{"compound": "MnGeO4", "space_group": "Pmn2_1", "method": "r2SCAN, at 300 K with vibrations", "volume at 300 K with vibrations by r2SCAN [Å³ per atom]": 9.33}
{"compound": "yttrium oxytungstate", "space_group": "P2_12_12_1", "measured": "volume 12.98 Å³/atom (diffraction)", "method": "r2SCAN, at 300 K with vibrations", "volume at 300 K with vibrations by r2SCAN [Å³ per atom]": 13.12}
{"compound": "Pt6Si5", "space_group": "P2_1/m", "method": "r2SCAN, at 300 K with vibrations", "volume at 300 K with vibrations by r2SCAN [Å³ per atom]": 15.44}
{"compound": "ZrW2N4", "space_group": "Cc", "method": "r2SCAN, at 300 K with vibrations", "volume at 300 K with vibrations by r2SCAN [Å³ per atom]": 11.54}
{"compound": "trigonal yttrium oxide fluoride", "measured": "volume 13.10 Å³/atom (diffraction)", "method": "r2SCAN, at 300 K with vibrations", "volume at 300 K with vibrations by r2SCAN [Å³ per atom]": 13.30}
{"compound": "FeAlN2", "space_group": "P-4m2", "method": "r2SCAN, at 300 K with vibrations", "volume at 300 K with vibrations by r2SCAN [Å³ per atom]": 10.88}
{"compound": "Hf2NbAl", "space_group": "Cmcm", "method": "r2SCAN, at 300 K with vibrations", "volume at 300 K with vibrations by r2SCAN [Å³ per atom]": 19.44}
{"compound": "alumotantite (aluminum orthotantalate)", "measured": "volume 10.06 Å³/atom (diffraction)", "method": "r2SCAN, at 300 K with vibrations", "volume at 300 K with vibrations by r2SCAN [Å³ per atom]": 10.10}
{"compound": "Ti5Cu4B8", "space_group": "Immm", "method": "r2SCAN, at 300 K with vibrations", "volume at 300 K with vibrations by r2SCAN [Å³ per atom]": 9.83}
{"compound": "AlMoO4", "space_group": "C2/m", "method": "r2SCAN, at 300 K with vibrations", "volume at 300 K with vibrations by r2SCAN [Å³ per atom]": 9.92}
{"compound": "Al16SiAs15", "space_group": "I-43m", "method": "r2SCAN, at 300 K with vibrations", "volume at 300 K with vibrations by r2SCAN [Å³ per atom]": 23.08}
{"compound": "magnesium orthogermanate", "space_group": "I-42d", "measured": "Mg2GeO4 (Fd-3m): volume 10.01 Å³/atom (diffraction)", "method": "r2SCAN, at 300 K with vibrations", "volume at 300 K with vibrations by r2SCAN [Å³ per atom]": 12.17}
{"compound": "2H-LiTaSe2", "method": "r2SCAN+rVV10, at 300 K with vibrations", "volume at 300 K with vibrations by r2SCAN [Å³ per atom]": 18.02}
{"compound": "bixbyite yttrium sesquioxide", "measured": "volume 14.87 Å³/atom (diffraction)", "method": "r2SCAN, at 300 K with vibrations", "volume at 300 K with vibrations by r2SCAN [Å³ per atom]": 15.07}
{"compound": "gallium orthovanadate", "space_group": "P2/c", "method": "r2SCAN, at 300 K with vibrations", "volume at 300 K with vibrations by r2SCAN [Å³ per atom]": 15.10}
{"compound": "Ag2Sc3AsTe4", "space_group": "R-3m", "method": "r2SCAN+rVV10, at 300 K with vibrations", "volume at 300 K with vibrations by r2SCAN [Å³ per atom]": 26.92}